First-principles data

1. Sr5O2(AsO3)(AsO4) (space group P1): HSEsol volume 16.6 Å^3/atom
2. V2Ga2C (space group P63/mmc): r2SCAN meta-GGA volume 13.1 Å^3/atom
3. tetragonal CdPbBr$_{4}$ (space group I4$_{1}$/a, no. 88): optB86b-vdW volume 31.6 Å^3/atom
4. monoclinic IrTi$_{4}$RhGa$_{2}$Li$_{4}$O$_{16}$ (space group P2$_{1}$, no. 4): r2SCAN meta-GGA volume 10.2 Å^3/atom
5. Ta3WOs5Ir3Zn4 (space group R3m): r2SCAN meta-GGA volume 14.7 Å^3/atom
6. cubic Hg (space group Fm$\bar{3}$m, no. 225), spin-unpolarized: r²SCAN+rVV10 volume 24.7 Å^3/atom; vs experiment: Hg (P21/c): volume 45.13 Å³/atom (diffraction)
7. kyawthuite (BiSbO$_{4}$): r²SCAN+rVV10 volume 12.9 Å^3/atom; vs experiment: volume 12.86 Å³/atom (293 K, diffraction)
8. trigonal ordered HfSe$_{1.75}$S$_{0.25}$ (space group P3m1, no. 156): r²SCAN+rVV10 volume 24.9 Å^3/atom
9. rhombohedral Ga$_{3}$Ni$_{4}$Si (space group R3, no. 146): r2SCAN meta-GGA volume 11.9 Å^3/atom
10. Zr5Sn4 (space group P63/mcm): DFT-LDA volume 21.1 Å^3/atom
11. cubic Al$_{4}$Ni$_{3}$CoMn$_{8}$ (space group P$\bar{4}$3m, no. 215): r2SCAN meta-GGA volume 12.8 Å^3/atom
12. BaMn2Bi2 (space group P-3m1): r²SCAN+rVV10 volume 31.6 Å^3/atom
13. Sr4GeSi (space group R-3m): LAK volume 37.8 Å^3/atom
14. tetragonal Al$_{5}$Mn$_{8}$MgS (space group I4/mmm, no. 139): r2SCAN meta-GGA volume 14.5 Å^3/atom
15. triclinic Sb$_{3}$SeS$_{3}$ (space group P$\bar{1}$, no. 2): r²SCAN+D4 volume 28.1 Å^3/atom
16. hexagonal Pd$_{3}$Zr$_{20}$Ge$_{9}$ (space group P6$_{3}$/mcm, no. 193): r2SCAN meta-GGA volume 19.9 Å^3/atom
17. monoclinic Ag$_{2}$GeS$_{3}$ (space group Cc, no. 9): HSEsol volume 21.2 Å^3/atom; vs experiment: Ag2GeS3 (Cmc21): volume 22.06 Å³/atom (diffraction)
18. tetragonal SiC (space group P4$_{2}$/mnm, no. 136): r2SCAN meta-GGA volume 10.8 Å^3/atom; vs experiment: SiC (R3m): volume 10.33 Å³/atom (diffraction)
19. hexagonal BaLiP (space group P6$_{3}$/mmc, no. 194): r2SCAN meta-GGA volume 25.7 Å^3/atom
20. monoclinic CuNa$_{4}$Cl$_{5}$ (space group C2/m, no. 12): r²SCANh volume 22.5 Å^3/atom
21. BaAu (space group Cmcm): r2SCAN meta-GGA volume 33.7 Å^3/atom; vs experiment: BaAu (Pnma): volume 32.83 Å³/atom (diffraction)
22. rhombohedral WCa$_{3}$O$_{6}$ (space group R$\bar{3}$, no. 148): r2SCAN meta-GGA volume 13.9 Å^3/atom; vs experiment: WCa3O6 (P21/c): volume 12.91 Å³/atom (diffraction)
23. triclinic Ta$_{52}$GaSe$_{27}$ (space group P1, no. 1): r²SCAN+D4 volume 20.2 Å^3/atom
24. cubic Mn$_{3}$Bi$_{2}$CaO$_{11}$ (space group Pn$\bar{3}$, no. 201): SCAN volume 10.9 Å^3/atom
25. monoclinic VKTe$_{2}$ (space group C2/m, no. 12): r²SCAN+rVV10 volume 29.0 Å^3/atom
26. orthorhombic FeOF (space group Pbam, no. 55): r²SCAN+U volume 10.9 Å^3/atom
27. tetragonal Cu$_{2}$S: r2SCAN meta-GGA volume 14.5 Å^3/atom; vs experiment: volume 15.02 Å³/atom (diffraction)
28. orthorhombic Fe$_{7}$ZnSi$_{4}$O$_{16}$ (space group Pmn2$_{1}$, no. 31): r²SCAN+U volume 11.0 Å^3/atom
29. SiAsSe (space group Pnna): HSE06+D3 volume 23.8 Å^3/atom
30. orthorhombic AgCuPt$_{2}$Rb$_{2}$ (space group Pmmn, no. 59): r2SCAN meta-GGA volume 27.7 Å^3/atom
31. orthorhombic Ga$_{2}$Nb (space group Cmmm, no. 65): r2SCAN meta-GGA volume 16.1 Å^3/atom
32. NiAs-type AlAs (space group P6$_{3}$/mmc, no. 194): r²SCAN+rVV10 volume 17.9 Å^3/atom; vs experiment: AlAs (F-43m): volume 22.67 Å³/atom (diffraction)